First-principles data

With r²SCAN, we obtain for La$_{2}$NiPb$_{3}$Pt$_{2}$Yb (space group #38) a mean atomic volume of 24 Å^3/atom.
With r²SCAN, we obtain for As$_{2}$CaHfO$_{8}$ (space group #12) a mean atomic volume of 14 Å^3/atom.
With r2SCAN+U, we obtain for AgCl$_{5}$MnNa$_{2}$ (space group #36) a mean atomic volume of 24 Å^3/atom.
Calculations on AgCu$_{3}$ (space group #59) with r²SCAN yield a mean atomic volume of 13 Å^3/atom.
Calculations on C$_{28}$H$_{22}$Cl$_{4}$O$_{4}$ (space group #2) with r2SCAN+rVV10 yield a mean atomic volume of 10 Å^3/atom.
With r²SCAN, we obtain for Al$_{3}$CrSn$_{2}$Y$_{3}$ (space group #189) a mean atomic volume of 22 Å^3/atom.
Calculations on Mn2VGa (space group P4/mmm) with r²SCAN yield a mean atomic volume of 14 Å^3/atom. Measurements on Mn2VGa (Fm-3m) find a volume of 14.15 Å³/atom (diffraction).
Calculations on CaCu$_{2}$P$_{2}$ (space group #129) with r²SCAN yield a mean atomic volume of 16 Å^3/atom.
Calculations on C$_{10}$H$_{10}$Br$_{2}$N$_{6}$O$_{2}$Zn (space group #11) with r2SCAN+rVV10 yield a mean atomic volume of 11 Å^3/atom.
Calculations on Y8SiBi3Te4 (space group R-3m) with r2SCAN+rVV10 yield a mean atomic volume of 29 Å^3/atom.
Calculations on C14H8F6N2 (space group P21/c) with r2SCAN+rVV10 yield a mean atomic volume of 10 Å^3/atom.
Calculations on O$_{4}$RhTa (space group #65) with r²SCAN yield a mean atomic volume of 11 Å^3/atom.
Calculations on Mo$_{3}$Nb$_{4}$W$_{4}$ (space group #12) with r²SCAN yield a mean atomic volume of 16 Å^3/atom.
Calculations on Ba$_{4}$GeZn$_{3}$ (space group #25) with r²SCAN yield a mean atomic volume of 35 Å^3/atom.
Calculations on AgAsP$_{2}$Se$_{6}$ (space group #148) with r2SCAN+rVV10 yield a mean atomic volume of 24 Å^3/atom.
With r²SCAN, we obtain for AgHfPdZr (space group #99) a mean atomic volume of 19 Å^3/atom.
Calculations on BaInGe2Se6 (space group C2/c) with r2SCAN+rVV10 yield a mean atomic volume of 28 Å^3/atom.
With r²SCAN, we obtain for Ca3Pt8Cu (space group R3m) a mean atomic volume of 18 Å^3/atom.
With r2SCAN+rVV10, we obtain for LiTlSnSe2 (space group C2/m) a mean atomic volume of 27 Å^3/atom.
Calculations on Au$_{6}$MgZn$_{8}$ (space group #148) with r²SCAN yield a mean atomic volume of 17 Å^3/atom.
With r2SCAN+rVV10, we obtain for Hg$_{5}$N$_{4}$ (space group #12) a mean atomic volume of 28 Å^3/atom.
Calculations on Br$_{2}$Te (space group #1) with r2SCAN+rVV10 yield a mean atomic volume of 33 Å^3/atom.
Calculations on Ba$_{2}$Ge$_{3}$Mg$_{4}$Sn (space group #115) with r²SCAN yield a mean atomic volume of 26 Å^3/atom.
Calculations on Ir$_{3}$NbV$_{2}$ (space group #123) with r²SCAN yield a mean atomic volume of 14 Å^3/atom.
Calculations on BCs$_{2}$O$_{3}$ (space group #194) with r²SCAN yield a mean atomic volume of 23 Å^3/atom.
With r²SCAN, we obtain for Al$_{4}$Au$_{3}$La$_{2}$Ni (space group #115) a mean atomic volume of 20 Å^3/atom.
With r²SCAN, we obtain for Sr2InIrO6 (space group P21/c) a mean atomic volume of 13 Å^3/atom.
Calculations on Ni$_{4}$P$_{2}$Ta (space group #136) with r²SCAN yield a mean atomic volume of 12 Å^3/atom.
With r2SCAN+rVV10, we obtain for Cl$_{4}$Cs$_{2}$Mg (space group #62) a mean atomic volume of 33 Å^3/atom. In the lab, Cl4Cs2Mg (Pnma) shows a volume of 34.72 Å³/atom (diffraction).
Calculations on Br$_{4}$Cs$_{2}$I$_{2}$Sn (space group #139) with r2SCAN+rVV10 yield a mean atomic volume of 38 Å^3/atom.
With r²SCAN, we obtain for Sc5Pd6Ga (space group Immm) a mean atomic volume of 17 Å^3/atom.
Calculations on Hf$_{3}$Pd$_{2}$Zn$_{4}$ (space group #12) with r²SCAN yield a mean atomic volume of 16 Å^3/atom.